Calculated properties

When orthorhombic CdMgTe2 in #38 is calculated with r²SCAN+rVV10 and r²SCAN (remark: signs depend on the cell's orientation), the piezoelectric strain coefficient (d15) is 3.6 pC/N, the piezoelectric strain coefficient (d24) is -4.4 pC/N, the piezoelectric strain coefficient (d31) is 1.0 pC/N, the piezoelectric strain coefficient (d32) is -1.3 pC/N and the piezoelectric strain coefficient (d33) is 0.1 pC/N.
We ran r²SCAN with spin–orbit coupling on tetragonal HgCu2SiSe4 in #121 (remark: The undoped crystal's own electrons and holes change the coefficient by 10 μV/K or more up to 10¹⁸ per cm³ at 300 K, up to 10¹⁹ at 600 K and up to 10²⁰ at 900 K, and the second set's often at heavier doping and lower temperature too. Those values, of which some even have their sign reversed, hang on the gap, and on giving electrons and holes the same relaxation time. r2SCAN usually makes a gap too narrow. HSE06 gives these bands a gap of 0.88 eV) and found that its undoped Seebeck coefficient with scattering by density of states (300 K) is -284 μV/K, its undoped Seebeck coefficient with scattering by density of states (600 K) is -130 μV/K and its undoped Seebeck coefficient with scattering by density of states (900 K) is -84 μV/K.
We ran r²SCAN+U on Sr2MnAsO6 in I4/m (at 300 K) and found that its lattice thermal conductivity within one 100 nm grain (a) is 4.7 W/(m K), its lattice thermal conductivity within one 100 nm grain (b) is 4.7 W/(m K) and its lattice thermal conductivity within one 100 nm grain (c) is 3.0 W/(m K).
When orthorhombic NiCaGe2 in #63 is calculated with DFT (r2SCAN), the superconducting temperature at other mu star (0.10) is 0.92 K and the superconducting temperature at other mu star (0.16) is 0.17 K.
When CrTiF6 in C2/m is calculated with hybrid DFT (HSE06), the electronic permittivity is 2.47, the refractive index is 1.57, the birefringence is 0.044, the reflectance below the gap is 0.049 and the electronic polarisability is 8.27 Å³ per formula unit.
We ran DFT (r2SCAN) on orthorhombic AgCs2F4 in #64 and found that its mean phonon frequency (Cs) is 63 cm-1, its mean phonon frequency (Ag) is 151 cm-1 and its mean phonon frequency (F) is 205 cm-1.
We ran r²SCAN+rVV10 on monoclinic ScY2K3S6 in #12 (at 300 K) and found that its cubic forces at classical thermal displacements percent of harmonic is 18, its four phonon percent of heat carrying phonons scattering is 6 and its tunnelling percent of conductivity is 5.
When orthorhombic BiSrO2Cl in #63 is calculated with DFT (r2SCAN) (remark: without LO-TO splitting), the highest zone-center phonon is 574 cm⁻¹.
We ran r²SCAN+rVV10 on LaAgSb2 in P4/nmm and found that its highest mode slope is 4.6 cm-1/GPa, its highest mode Gruneisen parameter is 2.00, its least Gruneisen parameter of modes from 50 cm-1 is 1.2 and its bulk modulus is 68 GPa. When LaAgSb2 (P4/nmm) is measured, the bulk modulus is 67.5 GPa (tetragonal ZrCuSiAs-type, powder, 300 K, synchrotron XRD under pressure).
When orthorhombic K2SiP2 in #72 (at 600 K) is calculated with r²SCAN+rVV10, the median speed (heat carriers along the worst direction) is 1.6 km/s and the median lifetime (heat carriers along the worst direction) is 2.1 ps.
We ran DFT (r2SCAN) on triclinic CdBaAs2O7 in #2 (at 300 K) and found that its frequency below which heat is carried (50%) is 41 cm-1 and its frequency below which heat is carried (90%) is 183 cm-1.
We ran hybrid DFT (HSE06) on γ-LiFeO2 in I41/amd and found that its electronic permittivity is 5.06, its refractive index is 2.25, its birefringence is 0.134, its reflectance below the gap is 0.148 and its electronic polarisability is 4.91 Å³ per formula unit. Experiment gives LiFeO2 (phase not stated) a refractive index of 2.4 (at 589 nm).